Computed values

FeNaCs2Br6 in Fm-3m / PBEsol+SOC (remark: not the ground state) / maximum local spin moment: 3.762 Bohr magnetons / largest single-atom μ_orb (magnitude): 0.068 Bohr magnetons
Mn2Mg2S3Se in R-3m / DFT-r2SCAN (remark: not the ground state) / maximum local spin moment: 4.474 Bohr magnetons
V2MnBaK2O8 in P-3m1, (11-20) biaxial strain, ε = +2% / DFT-PBEsol / maximum local spin moment: 3.970 Bohr magnetons / strain energy per atom: 4.185 meV per atom / ⟨σ_∥⟩ (tension positive): 2.495 GPa
CoCaF6 in R-3m / DFT-r2SCAN / maximum local spin moment: 3.464 Bohr magnetons
CrS2 in I-42d / DFT-HSE06 / maximum local spin moment: 2.589 Bohr magnetons
MnNaAsO4 in I-4, parallel magnetic moments / PBEsol+SOC / maximum local spin moment: 4.324 Bohr magnetons / largest single-atom μ_orb (magnitude): 0.001 Bohr magnetons
MnK2GeF6 in R-3, 120° spin-spiral state / AM05 / maximum local spin moment: 4.528 Bohr magnetons / energy difference ΔE with respect to the FM-initialised solution: -4.460 meV per Mn atom
CuCo in Pm-3m / DFT-PBEsol / maximum local spin moment: 1.428 Bohr magnetons
Zn3CoLa in Pm-3m, at 15 GPa / DFT (LDA) (remark: doubtful) / maximum local spin moment: 0.000 Bohr magnetons
CrLiSe2 in P-3m1 / PBEsol+SOC / maximum local spin moment: 2.931 Bohr magnetons / largest single-atom μ_orb (magnitude): 0.005 Bohr magnetons
MnCa2O3 in Immm, under uniaxial strain of +2.4% in the [010] direction / OFR2 / maximum local spin moment: 4.425 Bohr magnetons
Ni3Mg5O8 in R-3m, parallel magnetic moments / DFT (LDA) / maximum local spin moment: 1.514 Bohr magnetons
Sr3MgFe2O9 in P-3m1, -3% biaxial strain in the (0001) plane / vdW-DF-C09 / maximum local spin moment: 2.127 Bohr magnetons
Ba2UMnS6 in Fm-3m, +1.5% uniaxial strain along [110], other dimensions held / DFT-HSE06 / maximum local spin moment: 4.242 Bohr magnetons
FeRb2F5 in P4/mmm, under uniaxial strain of -1.5% in the [001] direction / DFT-r2SCAN / maximum local spin moment: 4.216 Bohr magnetons / strain energy per atom: 1.442 meV per atom / σ_uniaxial (tensile > 0): -1.519 GPa [measured: unstrained FeRb2F5 (Pnma): ordered moment 3.5 μB (for Fe, 0 K, neutron diffraction)]
CoRb2F6 in Fm-3m, under uniaxial strain of -3.6% in the [001] direction / DFT-HSE06 / maximum local spin moment: 1.009 Bohr magnetons
NiCsO2 in Cmcm, ferromagnetic order / WC / maximum local spin moment: 0.636 Bohr magnetons
Mn2BaPSb in I4mm, AFM, alternating (110) planes / PBEsol+SOC / maximum local spin moment: 2.667 Bohr magnetons / largest single-atom μ_orb (magnitude): 0.035 Bohr magnetons / energy referenced to the solution from a ferromagnetic initial guess: 66.72 meV per Mn atom
CrRb2Cl2Br2 in I4/mmm, AFM, alternating (110) planes / HSEsol / maximum local spin moment: 3.646 Bohr magnetons
C6H6Cl6FeO9Ru2 in P-1, at 1 GPa / DFT-HSE06 / maximum local spin moment: 3.546 Bohr magnetons
Fe2SrO6 in P-31m / DFT (LDA) (remark: not the ground state) / maximum local spin moment: 2.188 Bohr magnetons
MnTlNaH6 in F-43m / WC (remark: not the ground state) / maximum local spin moment: 2.812 Bohr magnetons
VMo2Se2Te4 in P3m1, (0001) biaxial strain, ε = +2% / ωB97X / maximum local spin moment: 1.338 Bohr magnetons
VMn3Ag3Se8 in R-3m / DFT-HSE06 / maximum local spin moment: 4.136 Bohr magnetons
VNiO4 in P2/c, at 1.5 GPa / DFT-HSE06 / maximum local spin moment: 0.967 Bohr magnetons
TiCr2HfN2 in Pm, under +2.25% shear between [100] and [010] / DFT-HSE06 (remark: doubtful) / maximum local spin moment: 1.981 Bohr magnetons
O'3-NiNaO2 in C2/m, +1.5% biaxial strain parallel to (001), zero out-of-plane strain / LDA+U / maximum local spin moment: 1.094 Bohr magnetons [measured: unstrained NiNaO2 (monoclinic Jahn-Teller distorted layered structure, C2/m): ordered moment 1 μB (powder, for Ni, neutron diffraction)]
NiCu2O2 in C2/c, up-down-up-down spin configuration / PBEsol+SOC / maximum local spin moment: 1.272 Bohr magnetons / largest single-atom μ_orb (magnitude): 0.146 Bohr magnetons / energy measured from the state obtained with initially parallel spins: 43.63 meV per Ni atom
MnNiCa3O6 in R-3c, (11-20) biaxial strain, ε = -3.6% / LAK (remark: not the ground state) / maximum local spin moment: 2.723 Bohr magnetons [measured: unstrained MnNiCa3O6 (R-3c): ordered moment 2.2 μB (for Mn, neutron powder diffraction)]
In2MoNaF6 in P4/mmm, P4/mmm chemical order, 33% hetero-pairs / DFT-PBEsol / maximum local spin moment: 2.453 Bohr magnetons / configurational energy (Fm-3m ordering taken as zero): 73.20 meV per atom
Nb2MnO6 in P4_2/mnm / TASK / maximum local spin moment: 4.576 Bohr magnetons
MnRaSO6 in P312, at 6 GPa / DFT-PBEsol / maximum local spin moment: 2.624 Bohr magnetons